Computed values

Bi2Sn2Ge5Te10 (R3m) by r2SCAN+rVV10 → computed band gap 0.20 eV
chalcopyrite InAgS2 by HSE → computed band gap 1.52 eV [expt.: band gap 1.9 eV (chalcopyrite, direct, at unspecified low temperature, electroreflectance)]
LiGaSe2 (I-42d) by HSE → computed band gap 3.18 eV [expt.: band gap 3.4 eV (powder, optical band gap)]
Ca2AsF (Pmmn) by r²SCAN → computed band gap 1.42 eV
MgB2C2 (P-3m1) by r2SCANh → computed band gap 1.98 eV
Heusler Ni2MgSb by r²SCAN → computed band gap 0.00 eV
Ar4CsKTe (P-6m2) by HSE → computed band gap 2.42 eV
tetragonal In5RhPm (P4/mmm) by r²SCAN (remark: 4f levels left out) → computed band gap 0.00 eV
Y4Sc3As3 (P63mc) by GGA-PBE → computed band gap 0.00 eV
orthorhombic Ga2SrS4 (Fddd) by HSE → computed band gap 3.99 eV [expt.: band gap 4.4 eV (orthorhombic)]
monoclinic PtLi2As2 (P2_1/c) by HSE → computed band gap 0.19 eV
BeMnF4 (Cmcm) by r²SCAN → computed band gap 3.77 eV